DFT results

We ran DFT-HSE06 on Tl2Co3Cl8 (C2/m) and found that its largest unsigned sphere-projected magnetic moment among cobalt sites is 2.69 μ_B.
When PrScSi (I4/mmm) is calculated with DFT-r2SCAN, the Pr 5d contribution to N(E_F) in states per eV per Pr atom is 0.51, the Sc 3d contribution to N(E_F) in states per eV per Sc atom is 0.78 and the Si 3p contribution to N(E_F) in states per eV per Si atom is 0.10.
We ran DFT-r2SCAN on Y2IrAl8 (P4/mmm) and found that its unscreened Drude ħω_p is 4.69 eV, its lowest bare plasma energy over all polarisations is 3.16 eV, its lowest bulk plasmon energy is 15.83 eV, its solar absorptance of an opaque sample is 42 %, its daylight transmittance of a 10 nm film is 20 % and its hyperbolic bandwidth is 0.00 eV.
We ran DFT-r2SCAN on Pd4PtAg (Fddd) and found that its atomic volume is 15.3 Å^3/atom.
When Hf3Ir2Au3 (P-62m) is calculated with DFT-r2SCAN, the avg. Bader vol. (Hf) is 12.6 Å³, the avg. Bader vol. (Ir) is 21.3 Å³ and the avg. Bader vol. (Au) is 21.9 Å³.
We ran DFT-r2SCAN on ordered SrGa0.5Al1.5 (Pmm2) and found that its ε_1 at 633 nm is -2.9 and its imaginary part of the dielectric function at 633 nm is 9.9.
When SnGe2F6 (C2/c) is calculated with r²SCAN+rVV10, the per-atom electron population of the occupied Ge(4p) states is 1.0, the centroid of the occupied Ge 4p PDOS (E_VBM = 0) is -3.42 eV, the per-atom electron population of the occupied F(2p) states is 5.6 and the centroid of the occupied F 2p PDOS (E_VBM = 0) is -4.26 eV.
When Hf2Zr6Fe (P-62m) is calculated with DFT-r2SCAN, the density of states at the Fermi level is 1.20 per eV per atom.
When Rh2SnBi (Pmc21) is calculated with DFT-r2SCAN, the ε_1 at 633 nm is 1.2 and the imaginary part of the dielectric function at 633 nm is 21.
We ran DFT-r2SCAN on CaSc3(BO3)4 (R32) and found that its saturation magnetisation μ_0M_s is 0.053 T and its DOS spin polarization at E_F is -98 %.
We ran r²SCAN+U on paralammerite (Cu3(AsO4)2) and found that its formation energy is -1.17 eV/atom.
When InAl2Sb3 (Cc) is calculated with r²SCAN+rVV10, the formation energy is -0.23 eV/atom.
When WMnP2 (P63/mmc) is calculated with DFT-r2SCAN, the unscreened Drude ħω_p is 2.94 eV, the lowest bare plasma energy over all polarisations is 2.77 eV, the lowest bulk plasmon energy is 22.56 eV, the solar absorptance of an opaque sample is 49 %, the daylight transmittance of a 10 nm film is 23 % and the hyperbolic bandwidth is 0.00 eV.
When LaFe9Ge4 (I4/mcm) is calculated with DFT-r2SCAN, the La 5d contribution to N(E_F) in states per eV per La atom is 0.61, the La 4f contribution to N(E_F) in states per eV per La atom is 0.11, the Fe 3d contribution to N(E_F) in states per eV per Fe atom is 0.66, the Ge 4s contribution to N(E_F) in states per eV per Ge atom is 0.027 and the Ge 4p contribution to N(E_F) in states per eV per Ge atom is 0.29.
When NdMn6Sn6 (Immm) is calculated with DFT-r2SCAN (remark: 4f levels left out), the N(E_F) with SOC is 0.60 per eV per atom.
When Y2ZrAl (Imm2) is calculated with DFT-r2SCAN, the reflectance dip wavelength is 650 nm and the reflectivity at the bottom of the spectral dip is 53 %.
When C10H12N4O5 (P-1) is calculated with r²SCAN+rVV10, the avg. Bader charge (C) is 0.74 e, the avg. Bader charge (H) is 0.36 e, the avg. Bader charge (O) is -1.27 e and the avg. Bader charge (N) is -1.36 e.
We ran DFT-r2SCAN on Fe3CoAs4 (Pm) and found that its formation energy is -0.11 eV/atom.
When GdCrBr6 (C2) is calculated with r²SCAN+U+rVV10, the net magnetization is 0.50 μB/atom.
When Ag5AuTe6 (C2/m) is calculated with r²SCAN+rVV10, the Im ε_inter at ħω = 3 eV is 6.2 and the Im ε_inter at ħω = 5 eV is 6.3.
We ran DFT-r2SCAN on CaMgIn (P-62m) and found that its hyperbolic bandwidth is 0.67 eV and its mean imaginary dielectric constant ε₂ due to interband transitions at wavelengths of 800 to 2500 nm is 32.
When InRhTeO6 (P-31c) is calculated with DFT-r2SCAN, the per-atom electron population of the occupied Te(5s) states is 0.8, the centroid of the occupied Te 5s PDOS (E_VBM = 0) is -10.56 eV, the per-atom electron population of the occupied Te(5p) states is 1.2, the centroid of the occupied Te 5p PDOS (E_VBM = 0) is -6.81 eV, the per-atom electron population of the occupied O(2p) states is 4.9 and the centroid of the occupied O 2p PDOS (E_VBM = 0) is -4.07 eV.
When MnSbO4 (I41md) is calculated with r²SCAN+U, the ε_1 at 633 nm is 4.5 and the imaginary part of the dielectric function at 633 nm is 1.4.
When C12H12FeO6 (P21/c) is calculated with r²SCAN+rVV10, the valence-band effective DOS at 300 K is 2.8e+20 cm^-3, the valence-band separation E_v1 − E_v2 within the VBM spin channel is 0.00 eV and the energy offset to the valence-band maximum of the other spin channel is 1.50 eV.
When Rb4PtO4 (I4/m) is calculated with DFT-HSE06, the calculated bandgap is 0.93 eV.
We ran r²SCAN+rVV10 on Bi2SnSe4 (R-3m) and found that its EFG V_zz (Bi) is -0.31 ×10²¹ V/m², its asymmetry parameter of the electric field gradient at Bi is 0.00, its absolute value of eQV_zz/h at the bismuth nucleus is 3.13 MHz, its highest ν_NQR(Bi) is 0.522 MHz and its EFG V_zz (Sn) is 0.00 ×10²¹ V/m².
We ran DFT-r2SCAN on YbAuSi (Imm2) and found that its atomic volume is 19.5 Å^3/atom. In experiments on YbAuSi (Imm2), the volume is 19.49 Å³/atom (diffraction).
When ordered Sc2AsSe0.5S0.5 (P2/m) is calculated with DFT-r2SCAN, the C11 is 166 GPa, the C12 is 45.6 GPa, the C13 is 58.7 GPa, the C22 is 171 GPa, the C23 is 59.9 GPa and the C33 is 158 GPa.
We ran DFT-r2SCAN on Li2CaTa2O7 (Cmcm) and found that its atomization energy per atom with SOC is 6.38 eV/atom.
When Ta2PdGa3 (P63/mmc) is calculated with DFT-r2SCAN, the per-atom electron population of the occupied Ga(4p) states is 2.3 and the occupied Ga 4p band center relative to the Fermi level is -4.40 eV.
When Sr2Zn7F18 (P-1) is calculated with DFT-r2SCAN, the energy separation between the two highest valence bands is 0.00 eV.
When LaMg9Pd2 (I41/amd) is calculated with DFT-r2SCAN, the unscreened Drude ħω_p is 2.97 eV, the lowest bare plasma energy over all polarisations is 2.78 eV, the lowest bulk plasmon energy is 10.70 eV, the quasi-static Q_LSPR (−ε_1/ε_2) at 633 nm is 0.97, the solar absorptance of an opaque sample is 28 % and the daylight transmittance of a 10 nm film is 33 %.